According to LC-ωPBE, Mg2AgF5 in Cmcm has a calculated width of the largest electronic gap close to EF of 10.09 eV and a calculated gap between the highest occupied and lowest unoccupied levels of 10.09 eV. According to DFT-HSE06, Ga substituting for Sn in Mg2SnZnO4 in Pm (1 in 4) has a calculated width of the largest electronic gap close to EF of 1.995 eV and a calculated gap between the highest occupied and lowest unoccupied levels of 0.000 eV. At the rev-vdW-DF2 level, a neutral W antisite on the S site (site 1 of 5) in WMo2S5Te in P3m1 (63-atom cell) shows a calculated width of the largest electronic gap close to EF of 0.420 eV and a calculated gap between the highest occupied and lowest unoccupied levels of 0.030 eV. At the r²SCAN+rVV10 level, Ga substituting for Pd in PdSnSe3 in C2/m (1 in 6) shows a calculated width of the largest electronic gap close to EF of 0.384 eV and a calculated gap between the highest occupied and lowest unoccupied levels of 0.134 eV. At the BEEF-vdW level, a Sn atom occupying a Bi lattice site (site 1 of 2) in Bi3InTe6 in Cmc21 (1 in 12) shows a calculated width of the largest electronic gap close to EF of 0.260 eV and a calculated gap between the highest occupied and lowest unoccupied levels of 0.000 eV. According to HSE03, a neutral Se vacancy in a sheet of HgSe (32-atom cell) has a calculated width of the largest electronic gap close to EF of 1.564 eV and a calculated gap between the highest occupied and lowest unoccupied levels of 1.564 eV. At the PBEsol+D3(BJ) level, a neutral Mg antisite on the Zn site (site 1 of 2) in MgZnO2 in P-421m (32-atom cell) shows a calculated width of the largest electronic gap close to EF of 1.903 eV and a calculated gap between the highest occupied and lowest unoccupied levels of 1.903 eV. As measured, Mg0.5Zn0.5O (alloy) has a band gap of 4.5 eV (film). According to revPBE0, a neutral native H interstitial in BaMgAsH in P4/nmm (32-atom cell) (remark: doubtful) has a calculated width of the largest electronic gap close to EF of 1.520 eV. According to DFT-HSE06, F substituting for O (4-fold site) in Mn2Sb2O7 in Fd-3m (1 in 28) (remark: not the ground state; doubtful: the moment doesn't fit the electron count, so bands are partly filled on this k-mesh) has a calculated width of the largest electronic gap close to EF of 1.223 eV, a calculated gap between the highest occupied and lowest unoccupied levels of 0.000 eV, a cell spin magnetic moment of 39.5 μ_B and a max. atomic spin moment ms of 4.644 μ_B. According to HSEsol, Si substituting for P (site 2 of 2) in Cu3P2O8 in R3 (1 in 4) (remark: not the ground state; doubtful) has a calculated width of the largest electronic gap close to EF of 2.397 eV. According to DFT-HSE06, Cd5Se2Te3 in Imm2 has a calculated width of the largest electronic gap close to EF of 1.306 eV and a calculated gap between the highest occupied and lowest unoccupied levels of 1.306 eV. Experiment gives CdSe0.4Te0.6 (alloy) a band gap of 1.32 eV (minimum of gap versus composition). At the DD-r²SCANH level, tetragonal Ba2YTaO6 shows a calculated width of the largest electronic gap close to EF of 6.068 eV and a calculated gap between the highest occupied and lowest unoccupied levels of 6.068 eV. In the lab, Ba2YTaO6 (Fm-3m) shows a band gap of 4.6 eV (powder, diffuse reflectance). According to r²SCAN+rVV10, CsNiBr3 in P63/mmc has a calculated width of the largest electronic gap close to EF of 1.866 eV and a calculated gap between the highest occupied and lowest unoccupied levels of 1.866 eV. At the DFT-HSE06 level, La substituting for Sr in Sr2CoNbO6 in Fm-3m (1 in 8) (remark: doubtful: the cells may be in different spin or electronic states, so their differences needn't come from the stated change) shows a calculated width of the largest electronic gap close to EF of 1.795 eV, a calculated gap between the highest occupied and lowest unoccupied levels of 0.000 eV and a cell spin magnetic moment of 8.999 μ_B. According to DFT-r2SCAN, an As atom occupying a Se lattice site in LiHSe in Cc (1 in 24) (remark: doubtful) has a calculated width of the largest electronic gap close to EF of 1.575 eV. At the GW (G₀W₀@r²SCAN) level, a neutral F vacancy (site 1 of 3) in MgMoF5 in C2/c (28-atom cell) (remark: not the ground state; doubtful: the run may have ended in a false, metastable or unconverged electronic or spin state) shows a calculated width of the largest electronic gap close to EF of 2.957 eV and a calculated gap between the highest occupied and lowest unoccupied levels of 2.957 eV.